formula	symmetry	system	method	remark	ΔEf [eV per atom]	measured
Cu3PbO4	Cm	-	rev-vdW-DF2	-	-0.71	-
Ga₃P₂As	Imm2	-	PET-OMat-S (machine-learned potential)	-	-0.39	-
rock-salt AlAs	-	-	r2SCAN meta-GGA	-	-0.27	AlAs (F-43m): formation enthalpy = -116.3 kJ/mol (298.15 K)
wurtzite AlSb	-	started as Cmc21	DFT (PBE)	-	-0.17	AlSb (F-43m): formation enthalpy = -50.4 kJ/mol, or -0.2612 eV/atom (298 K, tabulated standard enthalpy)
monoclinic BiBaO₃	C2/m	-	DFT-LDA	doubtful: it includes the strain energy of another functional's geometry	-2.20	-
ordered Ge₀.₇₅Si₀.₂₅	P3m1	-	DFT (PBEsol)	-	0.02	-
ZrMgO₃	Amm2	-	DFT (PBEsol)	-	-2.83	-
AlScP₂	P3m1	-	DFT (PBE)	-	-0.76	-
Ge2SbScS5	P3m1	-	rev-vdW-DF2	-	-0.81	-
Al₃Ga₂N₄As	Imm2	-	DFT (PBEsol)	-	-0.74	-
SnGeSe4	P-3m1	-	r2SCAN+rVV10	doubtful: it includes the strain energy of another functional's geometry	-0.27	-
Zr₃GeO₈	Pmmm	-	SevenNet-0 (machine-learned potential)	-	-2.85	-
ZrHfSn₂O₆	Fm3̄m	-	MACE-MPA-0 (machine-learned potential)	-	-2.50	-
W₂CuO₆	Fm3̄m	-	DFT (PBEsol)	-	-1.76	-
HfMn4Al8	I4/mmm	-	DFT-LDA	doubtful: it includes the strain energy of another functional's geometry	-0.33	-
Zr3Cd	Pm-3m	-	PET-OMat-S (machine-learned potential)	-	-0.09	-
RhHfSiP	P4/nmm	-	DFT (PBEsol)	-	-0.86	-
CuPt-ordered GaP₀.₅As₀.₅	-	-	DFT (PBEsol)	-	-0.34	-
AgNaH₂O₂	Pma2	-	vdW-DF-cx	doubtful: it includes the strain energy of another functional's geometry	-0.99	-
Bi2InN3	P-3m1	-	PET-MAD-S 1.6 (machine-learned potential)	-	0.57	-
ordered Ta₀.₆Nb₀.₄Ru	P4/mmm	-	PET-MAD-S 1.6 (machine-learned potential)	doubtful: it relaxed to a cell whose proportions differ from the given one's by over 8%	-0.31	-
ordered Zr₀.₃₇₅Ti₀.₆₂₅Si	Pmm2	-	DFT (PBE)	-	-0.53	-
AlGa₆Sb₇	R3m	-	r2SCAN meta-GGA	doubtful: it includes the strain energy of another functional's geometry	-0.23	-
NiMnP	P6̄2m	-	DFT (PBE)	-	-0.56	-